Simulation summary

Formula	Space group	System	Theory	Volume [Å³ per atom]	measured
Hf$_{2}$Se$_{3}$Te	#164	-	r2SCAN+D3(BJ)	26.3	-
TaNbCN	#160	-	DFT (PBE)	11.0	-
zinc-blende tin carbide	-	-1.6% uniaxial deformation along [110]	PET-MAD-S 1.6 (machine-learned potential)	15.9	-
Au$_{3}$Ag$_{2}$Sn	#12	ε$_{biax}$ = -2.4% in the (001) plane	MACE-MPA-0 (machine-learned potential)	18.8	-
GaAlN2	R-3m	at 6 GPa	DFT (PBE)	8.9	-
MgAl2	Fd-3m	+0.75% biaxial strain in the (001) plane	MACE-MPA-0 (machine-learned potential)	18.9	-
AgAsBr4	C2/m	-	PBE+D3(BJ)	28.0	-
LiNbO3-type ZnSnO3	R3c	-	rigid-ion Morse (force field)	11.0	-
InGa2Al2Sb5	Imm2	-2% biaxial strain in the (100) plane	DFT (PBEsol)	29.2	-
Sm3Co7C2	P63/mmc	-	DFT (PBE)	13.2	-
Ni4GeSi3	R3	-	RPBE	12.2	-
Ge$_{2}$SiN$_{4}$	#9	pressurized to 16 GPa	DFT (PBEsol)	10.0	-
Nb2O5	Pmmn	-	DFT (PBE)	14.4	Nb2O5 (C2/c): volume 11.91 Å³/atom (diffraction)
Si$_{5}$C$_{7}$	#38	pressurized to 0.5 GPa	rev-vdW-DF2	13.0	-
MnIrPt$_{4}$Al$_{2}$	#166	-	PET-OMat-S (machine-learned potential)	15.0	-
W$_{4}$Ti	#166	-	DFT (PBEsol)	15.6	-
Ti2AlN	P63/mmc	-	PET-MAD-S 1.6 (machine-learned potential)	13.2	-
Ca3FeBSi2	C2/m	-	DFT (PBE)	19.9	-
EuGe2-type barium disilicide	-	ε$_{biax}$ = -4.5% in the (0001) plane	DFT (r2SCAN)	24.1	unstrained BaSi2 (P-3m1): volume 25.20 Å³/atom (diffraction)
Pt$_{2}$SSe$_{3}$	#11	-	PBE+D3(BJ)	19.3	-
tetragonal iron(II) telluride	-	-	rev-vdW-DF2	21.1	FeTe (P63/mmc): volume 17.67 Å³/atom (diffraction)
gallium(III) sulfide (Ga$_{2}$S$_{3}$)	#44	pressurized to 4 GPa	SCAN	20.0	Ga2S3 (Cc) at ambient pressure: volume 21.34 Å³/atom (294 K, diffraction)
rock-salt scandium nitride	-	-	LAK	11.6	volume 10.94 Å³/atom (diffraction)
WMo$_{2}$	#69	-	DFT (PBE)	15.9	-